Simulation summary

| Compound | Space group | Case | Functional | Calculated lowest direct band-gap energy E_dir [eV] | expt. |
|---|---|---|---|---|---|
| cubic perovskite CsCaF3 | Pm-3m | - | WC | 7.029 | - |
| Si3N4 | I-43d, #220 | in the unit cell of Ge3N4 | DFT (PBEsol) | 2.882 | unstrained Si3N4 (γ, spinel, Fd-3m): band gap 5.05 eV (direct) |
| Cs2O | Pnma, #62 | - | r2SCAN+rVV10 | 2.074 | Cs2O (R-3m): smallest direct gap 2.2 eV (powder, 4.2 K, optical absorption) |
| Sc2InAlN4 | P2/m, #10 | - | GW (G0W0@PBE) | 2.728 | - |
| CdI2-type SnSe2 | - | under +1.5% shear between [1-100] and [11-20] | r2SCAN+D3(BJ) | 1.204 | unstrained SnSe2 (CdI2 type, P-3m1): smallest direct gap 1.62 eV (single crystal, 300 K, forbidden direct transitions, optical absorption edge) |
| HfSnO4 | Cmmm, #65 | - | DFT (PBEsol) | 2.309 | - |
| defect chalcopyrite CdGa2Te4 | I-4, #82 | - | r2SCAN meta-GGA | 1.467 | - |
| GeSe | - | free-standing 2D crystal | r2SCAN meta-GGA | 1.299 | - |
| ordered Cd0.25Mg0.75O | P3m1, #156 | - | HSE03 | 2.389 | - |
| KBS2 | R3m, #160 | - | HSE06@PBE | 1.251 | - |
| ordered Sn0.5Si0.5O2 | Cc, #9 | [010] axis strained uniaxially by -1.2% | HSE06@PBE | 5.117 | - |
| Ga4SeS3 | P3m1 | - | GW (G0W0@PBE) | 2.442 | - |
| Sc2GaN3 | P-3m1, #164 | -0.75% (0001) biaxial strain | HSE06 hybrid DFT | 3.163 | - |
| Te2GeO6 | P21/c | +2% uniaxial strain along [001] | PBE0@PBE | 6.125 | - |
| MgZnGe2O6 | R3, #146 | +4.5% (0001) biaxial strain | HSE06@PBE | 3.846 | - |
| LuCuAsI | P3m1, #156 | in the unit cell of LuCuPI | HSE06 hybrid DFT | 2.097 | - |
| zinc-blende BSb | - | - | DFT (PBE) | 2.907 | - |
| InCl3 | P-3m1, #164 | under 12 GPa | AM05 | 1.399 | - |
| wurtzite BeSe | - | - | HSE06 hybrid DFT | 5.061 | BeSe (zincblende, F-43m): smallest direct gap 5.5 eV (direct gap at zone centre) |
| MgZn2O3 | Cmc2_1, #36 | Cmc21 configuration, 56% heteroatomic pairs | PBE0@PBE | 3.962 | MgZn2O3 (alloy, P63mc): band gap 3.99 eV (film, optical transmission) |
| AlBN2 | P3m1, #156 | [11-20] axis strained uniaxially by -1% | GW (G0W0@PBE) | 6.578 | - |
| rock-salt CsCl | Fm-3m, #225 | - | HSE06@PBE | 6.323 | CsCl (Pm-3m): band gap 8.1 eV |
| BaSrTi2O6 | Amm2, #38 | - | r2SCAN meta-GGA | 2.758 | BaSrTi2O6 (alloy, Pm-3m): smallest direct gap 3.96 eV (film, optical transmittance) |
| MgZnO2 | Pmn21 | - | GLLB-SC | 4.004 | MgZnO2 (alloy, P63mc): band gap 4.5 eV (film) |